Computed values

crystal & symmetry & method & result & experiment \\
\hline
chalcopyrite ZnSiAs2 & I-42d & DFT (PBEsol) & density 4.724 g cm⁻³; mean NN distance 2.387 angstrom; cell length a 5.594 angstrom; cell parameter along the c axis 10.93 angstrom; average distance between As and its 4 nearest neighbours 2.404 angstrom & density 4.7 g/cm³ (chalcopyrite), a = 5.61, c = 10.88 Å \\
CGeSi₅Sn & I4̄ & DFT (r2SCAN) & density 3.833 g cm⁻³; mean NN distance 2.128 angstrom; cell length a 5.367 angstrom; cell parameter along the c axis 10.34 angstrom; average distance between Ge and its 4 nearest neighbours 2.394 angstrom; average distance between Sn and its 4 nearest neighbours 2.592 angstrom & - \\
Hf3TiPt18In2 & I4mm & DFT (r2SCAN) & density 18.76 g cm⁻³; mean NN distance 2.776 angstrom; cell length a 5.652 angstrom; cell parameter along the c axis 23.96 angstrom; average distance between Ti and its 12 nearest neighbours 2.789 angstrom; average distance between Hf and its 12 nearest neighbours 2.814 angstrom & - \\
AlGa₃In₂SeTe₅ & Cm & HSE06+D3 & density 5.187 g cm⁻³; mean NN distance 2.607 angstrom; cell length a 17.83 angstrom; b-axis lattice constant 4.107 angstrom; cell parameter along the c axis 10.68 angstrom; interaxial angle β in the conventional cell 104.4 degrees & - \\
Al₃Mg₃PdSn₂ & P6̄2m & DFT (r2SCAN) & density 4.599 g cm⁻³; mean NN distance 2.681 angstrom; cell length a 7.134 angstrom; cell parameter along the c axis 4.077 angstrom; average distance between Sn and its 9 nearest neighbours 2.963 angstrom & - \\
Hg₂Mg₂S₃Se & Pm & DFT (r2SCAN) & density 5.162 g cm⁻³; mean NN distance 2.488 angstrom; cell length a 5.861 angstrom; b-axis lattice constant 4.160 angstrom; cell parameter along the c axis 8.246 angstrom; interaxial angle β in the conventional cell 90.11 degrees & - \\
Mo₂Si & P3̄1m & DFT (r2SCAN) & density 6.913 g cm⁻³; mean NN distance 2.410 angstrom; cell length a 5.867 angstrom; cell parameter along the c axis 5.318 angstrom; average distance between Mo and its 4 nearest neighbours 2.449 angstrom & - \\
ordered Ba₀.₂₅Sr₀.₇₅O₂ & Immm & hybrid DFT (HSE06) & density 4.981 g cm⁻³; mean NN distance 1.848 angstrom; cell length a 5.117 angstrom; b-axis lattice constant 6.748 angstrom; cell parameter along the c axis 10.20 angstrom; average distance between Ba and its 10 nearest neighbours 2.695 angstrom & - \\